gas-phase dissociative electron attachment e⁻ + SiCl2(OMe) → SiCl2⁻ + OCH3
functional: r2SCAN-D4//ωB97X-D3(BJ)
remark: not checked against measurements
E_th (thermochemical, 0 K): 1.77 eV

CHC(CF₃)O + O → CC(CF₃)O + OH reaction with all species adsorbed on Ir(111)
functional: r2SCAN+rVV10//rev-vdW-DF2
remark: not checked against measurements
reaction energy with each species adsorbed separately: 0.28 eV

diamond cubic Si (Fd3̄m), interstitial carbon atom, in its lowest form at each charge
functional: HSE06
shift of the defect formation energy on -1.5% hydrostatic volume change, q = -1, Fermi level pinned at the valence band maximum: 54 meV
shift of the defect formation energy on +1.5% hydrostatic volume change, q = -1, Fermi level pinned at the valence band maximum: -55 meV
formation energy relative to the unstrained crystal at -2% biaxial strain in the (001) plane, most stable orientation, defect charge -1, Fermi energy at the valence band edge: -420 meV
E_form(ε = -1%) − E_form(ε = 0), uniaxial σ ∥ [110], q = -1, E_F = E_V, lowest-energy orientation: -196 meV
E_form(ε = +1%) − E_form(ε = 0), uniaxial σ ∥ [110], q = -1, E_F = E_V, lowest-energy orientation: -114 meV

silanol-terminated SiO₂(101) in the α-cristobalite structure, α_OH = 4.9 OH/nm² (single silanols only), reaction O-Hf(NEtMe)3* + N2H4 → O-Hf(NEtMe)2(NHNH2)* + HNEtMe (co-reactant's ligand exchange; following O-H* + Hf(NEtMe)4 → O-Hf(NEtMe)3* + HNEtMe; the grafted Hf is bonded to one O and one OH of the surface), 1.63 nm² cell
functional: transition-state theory on rev-vdW-DF2//r2SCAN+rVV10
remark: r2SCAN+rVV10 missed its lab check on barriers; a barrierless path may exist; a higher saddle may lie on the way; a lower path may exist
log10 of the rate in s⁻¹ per unoccupied site for gas-phase reactant at 1 Torr crossing the barrier at 200 °C: -1.5
log10 of the rate in s⁻¹ per unoccupied site for gas-phase reactant at 1 Torr crossing the barrier at 300 °C: -1.2
log10 of the rate in s⁻¹ per unoccupied site for gas-phase reactant at 1 Torr crossing the barrier at 400 °C: -1.0
log10 of the rate coefficient in s⁻¹ for crossing the barrier out of the adsorbed state at 100 °C: -2.6
log10 of the rate coefficient in s⁻¹ for crossing the barrier out of the adsorbed state at 200 °C: 0.6
log10 of the rate coefficient in s⁻¹ for crossing the barrier out of the adsorbed state at 300 °C: 2.7

amorphous WN with one added Pd atom, relaxed from the largest voids, mean over sites
functional: RPBE on r2SCAN geometries
remark: the same calculation in r2SCAN missed its lab check; a learned potential made the glass; the glass settled further at some sites; other atoms move most in some hops; single hops understate the barrier to diffusion
activation energy of the lowest-barrier elementary jump: 1.35 eV
solution energy at the transition state of the lowest-barrier hop (bulk Pd reference): 2.37 eV

monoclinic ZrO₂ (P2₁/c), oxygen self-interstitial, charge +1, spin 1/2, about C1 symmetry, nucleus: Zr with 8 O at 2.10 to 2.30 Å, 2.19 Å from the atom with the most spin
functional: r2SCAN on HSE06 geometries
remark: this charge is never the stable one; the isotropic part lacks core polarization; in a test radical the isotropic part was over 25% off the all-electron value
⁹¹Zr dipolar hyperfine term T (A∥ = a_iso + 2T): -0.28 MHz

BPSG with an atomic ratio B:P:Si = 3:2:14 (modeled as Si₂₈B₆P₄O₇₅), reaction B-O + H2O → B-OH + H-O of one molecule with one B-O bond, at one 1.36 Å bond picked for a low transition state, with the attacked B bonded to 3 O, and the leaving O to 1 B and 1 Si at an angle of 160° to the bond
functional: rev-vdW-DF2 on r2SCAN+rVV10 geometries
remark: not checked against measurements; the glass is a bond-switching model
pre-reactive complex energy relative to the separated reactants (free molecule and empty glass): -0.45 eV

amorphous Ta2O5 with 4.7 OH per nm², acetylacetone (enol) adsorbed, 1.27 nm² cell
functional: transition-state theory on ωB97M-V//r2SCAN+rVV10
remark: not checked against measurements; one patch of a glass that a learned potential made; the slab has a lower form
Arrhenius E_des for intact molecular desorption at 250 °C: 1.34 eV
common logarithm of k_des in s⁻¹ for the molecularly adsorbed species leaving intact at 150 °C: 3.0
common logarithm of k_des in s⁻¹ for the molecularly adsorbed species leaving intact at 250 °C: 6.1
common logarithm of k_des in s⁻¹ for the molecularly adsorbed species leaving intact at 350 °C: 8.2
common logarithm of k_des in s⁻¹ for the molecularly adsorbed species leaving intact at 450 °C: 9.6

interstitial H in amorphous In-Zn oxide (In:Zn = 1:2), 156-atom sample no. 4, Fermi level at the conduction band minimum, against ½H2
functional: HSE06
remark: a learned potential made the glass; not checked against measurements
formation energy E^f[X^q] of the lowest-energy site, q = +1: -1.29 eV
formation energy at the most stable site in charge state -1 (hydride only at charge -1): 0.98 eV

gaseous SnCl⁺, singlet, cation of: tin monochloride
functional: ωB97X-D3(BJ)
Hirshfeld charge q(Sn): 1.03 e
Hirshfeld charge q(Cl): -0.03 e

bare bixbyite In2O3(111), surface In atom (bonded to 5 O, and to Cl of the adsorbate; 0.9 Å below the adsorbate-free surface's top heavy atom; one of 2 alike) beside reacted MoO2Cl2 (split into ClMoO2 (on In and O) and Cl (on In)), coverage 0.56 per nm²
functional: r2SCAN+rVV10
remark: other products may be lower
shortest In-O bond distance: 2.11 Å
largest bond length d(In–O): 2.22 Å
length of the In-Cl bond to the adsorbed species: 2.73 Å

gas-phase reaction AlCl3(PMe3) → AlCl3 + PMe3
functional: a collision-limit estimate on ωB97M(2)//PBE0-D3(BJ)
remark: not checked against measurements
upper limit of log10 k∞ (k∞ in s⁻¹) at 200 °C: 1.8
upper limit of log10 k∞ (k∞ in s⁻¹) at 300 °C: 4.7
upper limit of log10 k∞ (k∞ in s⁻¹) at 400 °C: 6.8

(001)-oriented SrRuO₃/P4mm-BaTiO₃/SrRuO₃ heterostructure with SrO-terminated electrodes under short-circuit boundary conditions, 17 cation planes thick, ending in TiO2, cubic perovskite SrRuO3 strained to fit the film, abrupt single-domain model, with Al in place of all the outermost cations at its top interface, polarized toward the top interface
functional: r2SCAN+rVV10
remark: not checked against measurements; sensitive to spin
top-contact Schottky barrier for electrons minus that of the stoichiometric contact: 0.95 eV

hydroxylated α-Al₂O₃(0001) with 15.3 bridging OH/nm², reaction O-AlEt2* + H2O → O-AlEt(OH)* + C2H6 (co-reactant's ligand exchange; following O-H* + AlEt3 → O-AlEt2* + C2H6; the grafted Al is bonded to one O and one OH of the surface), 1.37 nm² cell
functional: RPBE//r2SCAN+rVV10
remark: not checked against measurements
adsorption energy before reaction (negative if bound): -0.28 eV
reaction energy after desorption of the gaseous product, relative to the separated reactants: -1.89 eV
reaction energy to the adsorbed product state, referenced to the separated reactants, before desorption: -1.73 eV
desorption energy of the gaseous product: -0.15 eV

amorphous HfO₂ with an areal OH density of 6.7 groups/nm², reaction O-H* + Ti(OiPr)4 → O-Ti(OiPr)3* + iPrOH (first ligand exchange), 1.19 nm² cell
functional: transition-state theory on ωB97M-V//r2SCAN+rVV10
remark: r2SCAN+rVV10 missed its lab check on barriers; crowded by its periodic images; one patch of a glass that a learned potential made; the products lie above the transition state
log10 of the rate coefficient in s⁻¹ for crossing the barrier out of the adsorbed state at 100 °C: 4.7
log10 of the rate coefficient in s⁻¹ for crossing the barrier out of the adsorbed state at 200 °C: 6.3
log10 of the rate coefficient in s⁻¹ for crossing the barrier out of the adsorbed state at 300 °C: 7.3
log10 of the rate coefficient in s⁻¹ for crossing the barrier out of the adsorbed state at 400 °C: 8.0

vacuum-separated Hf₀.₅Zr₀.₅O₂ (112) slab containing 10 cation planes and constructed from the tetragonal structure (space group P42/nmc), indexed on a 3.6 × 3.6 × 5.2 Å cell, Hf and Zr in alternate planes, bare
functional: r2SCAN+rVV10
remark: the same calculation in HSE06 missed its lab check; it may have no barrier to the lower form; only metastable; the k-mesh can miss a band edge
ionization energy (IE) from the bulk VBM to the mean vacuum level of the two faces: 7.21 eV

Mg at the Σ5 (001) twist GB in fcc Rh, most stable site, one solute atom per 0.72 nm²
functional: r2SCAN
smallest Mg-Rh spacing around the Mg solute: 2.77 Å
Bader charge of the Mg solute: 1.61 e
V_Vor(Mg solute): 15.7 Å³

12.5 cation% Ge-substituted m-phase ZrO₂ (P21/c) with sequential dopant filling of contiguous cation layers stacked along the a direction of the polar phase, stress-free, Zr28Ge4O64 cell
functional: HSE06
remark: not checked against measurements
tr(ε_∞)/3: 4.49

gas-phase protolysis Pt(MeCp)(CH3)3 + HCl → Pt(CH3)3Cl + MeCpH, MeCpH: 1-methylcyclopentadiene
functional: ωB97X-D3(BJ)
singlet TS entropy relative to isolated reactants (T = 298 K, p = 1 bar): -147.6 J/(mol K)
zero-point energy of the singlet transition state relative to the separated reactants: 3.0 kJ/mol

InGaZnO₄ (amorphous), Zn atom (bonded to 5 O; 2.64 Å from the defect) at interstitial H (charge +1; as a hydroxyl; nearest metals Ga at 2.3 Å, Zn at 2.4 Å, Zn at 2.6 Å, In at 2.8 Å and In at 2.8 Å)
functional: r2SCAN
remark: not checked against measurements; a learned potential made the glass; includes a lasting rearrangement of the glass; without the cell's charged background, about 0.2 eV higher per unit of positive charge; with the core hole its sign may differ
initial-state zinc 1s core-electron binding energy minus its mean value in the film without defects: 0.01 eV
initial-state chemical shift of the Zn 1s XPS binding energy from the same atom's defect-free value: -0.25 eV

reaction Ru(CH3CH)Cp(CO)2* → RuCp(CO)2* + CH3CH* on Ru(10-15)
functional: RPBE//rev-vdW-DF2
remark: this method puts whole depositions too far uphill
reaction energy with each species adsorbed separately: -1.82 eV

gas-phase Cl⁺ formation via e⁻ + SiCl → Si + Cl⁺ + 2e⁻
functional: PBE0-D3(BJ)//ωB97X-D3(BJ)
remark: not checked against measurements
E_th (thermochemical, 0 K): 17.39 eV

LaPd5 (P6/mmm)
functional: r2SCAN
cell parameter a: 5.347 Å
unit cell dimension c: 4.467 Å
experimental value: a = 5.3, c = 4.431 Å (diffraction)

F on O's site in a stack of amorphous HfO2 and amorphous SiO2 between TiN(001) electrodes with 1.7 more O per nm², 2.1 Å from the electrode's outer plane at interface 2 (with the amorphous SiO2), at a site bonded to 1 Si + 1 Ti, 8.6×10¹³ per cm²
functional: r2SCAN
remark: one site in one model; only its sign was checked against measurements
Δφ_bn (positive if EWF rises): -0.25 eV